DFT results

We ran DFT-PBE on CIY (C2/m, No. 12) (remark: doubtful: it includes the strain energy of another functional's geometry) and found that its formation energy per atom is -0.99 eV per atom.
When HfSSe (Cm) is calculated with r2SCAN+D3(BJ), the calculated VBM–CBM gap is 0.98 eV.
When the (11-20) surface of NaS2Yb (R-3m, No. 166) (3.9-Å-thick slab) is calculated with DFT-r2SCAN (remark: 4f levels left out), the valence band maximum below the vacuum level is 5.98 eV.
When a nanosheet of Al5GaSe6 is calculated with PET-MAD-S 1.6 (machine-learned potential), the formation energy per atom is -0.80 eV per atom.
We ran DFT-PBE on Ru substituting for Mo in LiMoN2 (Cm) (under +2% of biaxial strain in the (10-10) plane (on the ordered crystal's own axes), 25% Ru) and found that its average DOS within approximately ±0.4 eV of the Fermi level is 0.219 states/eV per atom.
When a nanosheet of Br4Cl2Mg3 is calculated with DFT-PBEsol, the formation energy per atom is -1.74 eV per atom.
When Sb substituting for Sn (site 2 of 2) in AuCuSn8 (C222) (12.5% Sb) is calculated with r2SCAN+D3(BJ)-ATM+SOC, the average DOS within approximately ±0.4 eV of the Fermi level is 0.400 states/eV per atom.
We ran DFT-PBEsol on ordered Sn0.25Ge0.75 (Cm, No. 8) and found that its average DOS within approximately ±0.4 eV of the Fermi level is 0.102 states/eV per atom.
We ran RPBE on matlockite-type BaFI (P4/nmm) (remark: doubtful: it includes the strain energy of another functional's geometry) and found that its formation energy per atom is -2.76 eV per atom.
When the (110) surface of Heusler Cu2InSc (11.2-Å-thick slab) is calculated with DFT-PBEsol, the surface energy is 1.53 J m⁻².
We ran PBEsol+D3 on KNaSe (F-43m, No. 216) and found that its volume is 31.0 Å³ per atom. In the lab, KNaSe (Pnma) shows a volume of 28.00 Å³/atom (diffraction).
We ran DFT-PBE on IrSeTe (Cm, No. 8) and found that its average DOS within approximately ±0.4 eV of the Fermi level is 0.275 states/eV per atom and its energy of mixing ΔE_mix (reference states: IrTe2 and IrSe2, both in space group C2/m) is 17.92 meV atom⁻¹.